First-principles data

Ga2Si2O7 (C2/m), -2.4% uniaxial strain along [001] by HSE06+BSE => refractive index at 589 nm with excitons 1.859
CN (Pnnm, No. 58) by HSE06+BSE => refractive index at 589 nm with excitons 2.292 [experimental value: CN (Pbca): refractive index = 1.462 (film, at 670 nm, 100 K, two-laser interferometry)]
AlGaO₃ (C2/c, No. 15) by HSE06+BSE => refractive index at 589 nm with excitons 1.896
CdSc₂SnO₆ (R3, No. 146), lattice fixed to that of MgSc₂SnO₆ by G0W0+BSE => refractive index at 589 nm with excitons 2.159
wurtzite magnesium telluride, +5.4% shear deformation between [1-100] and [11-20] by HSE06+BSE => refractive index at 589 nm with excitons 2.751
ordered Ba₁.₅Sr₀.₅SiO₄ (Amm2, No. 38) by HSE06+BSE => refractive index at 589 nm with excitons 2.083
HfO2 (Pbcn) by G0W0+BSE => refractive index at 589 nm with excitons 2.141 [experimental value: HfO2 (phase not stated): refractive index = 2.122 (at 589 nm)]
CuPN2 (I-42d) by G0W0+BSE => refractive index at 589 nm with excitons 2.416
RbBaCl₃ (P4/mbm, No. 127) by HSE06+BSE => refractive index at 589 nm with excitons 1.727
sinoite (disilicon dinitride oxide), +3.6% shear deformation between [100] and [010] by HSE06+BSE => refractive index at 589 nm with excitons 1.882 [experimental value: unstrained Si2N2O (Cmc21): refractive index = 1.74 (at 589 nm, least principal value)]
Sr₂ScNbO₆ (P4/mcc, No. 124) by HSE06+BSE => refractive index at 589 nm with excitons 2.268
CaGa4O7 (C2/c) by HSE06+BSE => refractive index at 589 nm with excitons 1.877